Computed values

- Bi4TiZrRb4 (I222, no. 23): PET-OMat-S (machine-learned potential) bulk modulus 13 GPa
- Al2CuTi2 (I4mm, no. 107), +2% (001) biaxial strain: r²SCAN lattice constant a 2.904 Å, lattice constant c 18.10 Å, density 4.639 g/cm³, mean distance to the nearest neighbour 2.679 Å, shortest distance from Al to its first shell of neighbours 2.527 Å, longest distance from Al to its first shell of neighbours 2.904 Å
- tin selenide (SnSe) (P6_3mc, no. 186): r²SCAN volume 34.3 Å³ per atom [observed: SnSe (Fm-3m): volume 27.27 Å³/atom (diffraction)]
- Zr2HfN (Immm, no. 71), +1.5% (001) biaxial strain: PBEsol volume 18.0 Å³ per atom
- TiRuCoCu (Pmmm): LDA (remark: doubtful: it includes the strain energy of another functional's geometry) formation energy -0.22 eV per atom
- Mg3Y3RhAgAu (P-6): PET-MAD-S 1.6 (machine-learned potential) volume 22.5 Å³ per atom
- Pd6RhW (P4/mmm, no. 123): r²SCAN bulk modulus 222 GPa
- C3H6O (P21/c): r²SCAN+D3(BJ) lattice constant a 9.262 Å, lattice constant b 4.033 Å, lattice constant c 8.848 Å, density 1.180 g/cm³, mean distance to the nearest neighbour 1.107 Å, β of the conventional cell 98.44 ° [observed: a = 9.473, c = 8.983 Å (100 K, powder X-ray diffraction, on the paper's own axes)]
- W5Se2 (I4/mmm, no. 139): GFN1-xTB (tight binding) (remark: doubtful: it relaxed to a cell whose proportions differ from the given one's by over 8%) lowest optical phonon at the zone centre (negative if imaginary) 55.88 cm⁻¹
- SrCa4MgO6 (C2/m): PBEsol calculated band gap 3.67 eV
- Nb5WCo4 (P4/mmm), on the lattice of Nb5WMo4: PET-OMat-S (machine-learned potential) bulk modulus 162 GPa
- VInCd2As4 (I-4, no. 82): r²SCAN lattice constant a 6.030 Å, lattice constant c 11.58 Å, density 5.443 g/cm³, mean distance to the nearest neighbour 2.468 Å, shortest distance from Cd to its first shell of neighbours 2.659 Å, longest distance from Cd to its first shell of neighbours 2.682 Å
- ordered SnS0.6Se0.4 (Immm, no. 71): PET-MAD-S 1.6 (machine-learned potential) lowest optical phonon at the zone centre (negative if imaginary) -112.0 cm⁻¹
- InGa3Al4N8 (P3m1): HSE06 mean electron effective mass 0.35 electron masses
- Pd7Ta (I4/mmm, no. 139): SevenNet-0 (machine-learned potential) formation energy -0.30 eV per atom
- Ga4Ni5Mn (P4/mmm, no. 123): PBEsol (remark: without LO-TO splitting) highest zone-center phonon frequency 263 cm⁻¹
- La2MgSiO6 (R-3, no. 148): r²SCAN lattice constant a 5.395 Å, lattice constant c 13.13 Å, density 6.412 g/cm³, mean distance to the nearest neighbour 1.961 Å
- Bi2Sr5OSe (P4/mmm, no. 123): r²SCAN mean distance to the nearest neighbour 2.968 Å, lattice constant a 4.937 Å, lattice constant c 11.91 Å, mean distance from the Sr site to its first shell of neighbours 3.049 Å
- bismuth sulfide (Bi2S3) (Pccn, no. 56): optB88-vdW calculated band gap 1.53 eV [observed: Bi2S3 (Pnma): band gap 1.3 eV (298 K)]
- ZnGeIn2O5 (P3m1): rev-vdW-DF2 mean electron effective mass 0.21 electron masses
- chalcopyrite silver gallium selenide, external pressure of 2 GPa: HSE06 calculated band gap 1.51 eV [observed: AgGaSe2 (I-42d) at ambient pressure: band gap 1.83 eV (direct)]
- ZnSrSi (P-6m2, no. 187), fixed LaZnSi cell: PBEsol bulk modulus 70 GPa
- TlAg2NaSe2 (P-3m1, no. 164): GAM (remark: doubtful: the gap is so narrow that the bands may be crossed or inverted) calculated smallest direct gap 0.117 eV
- Ni2RhW (I4/mmm, no. 139), (100)-plane biaxial strain: -1.5%, cell clamped out of plane: MACE-MPA-0 (machine-learned potential) energy relative to the unstrained cell 11.48 meV/atom, mean in-plane stress, positive in tension -9.946 GPa
- PtCs2Te2 (Immm, no. 71): PBEsol hole mass (harmonic mean over directions) 0.871 m_e
- Hf2Cu2In2Se5S (Pm, no. 6), uniaxial strain ∥ [100]: +3%: MACE-MPA-0 (machine-learned potential) energy relative to the unstrained cell 1.803 meV/atom, uniaxial stress, positive in tension 0.769 GPa
- SnCo2Fe (P4/mmm, no. 123): r²SCAN volume 13.4 Å³ per atom
- GaIn2N3 (P-4m2, no. 115): r²SCAN formation energy -0.23 eV per atom
- Ca2SiS4 (P21/m): PBEsol formation energy -1.55 eV per atom
- Si7C5Ge2 (R3m), at 4 GPa: r²SCAN+rVV10 lattice constant a 3.001 Å, lattice constant c 68.25 Å, density 3.761 g/cm³, mean distance to the nearest neighbour 1.942 Å, shortest distance from C to its first shell of neighbours 1.841 Å, longest distance from C to its first shell of neighbours 1.901 Å
- pentaniobium trisilicide (Nb5Si3) (I4/mcm, no. 140), external pressure of 12 GPa: PBEsol density of states within about 0.4 eV of the Fermi level 0.409 states/eV per atom
- ZrPbP2O8 (C2/m, no. 12), fixed BaZrP2O8 cell: r²SCAN0 calculated smallest direct gap 6.730 eV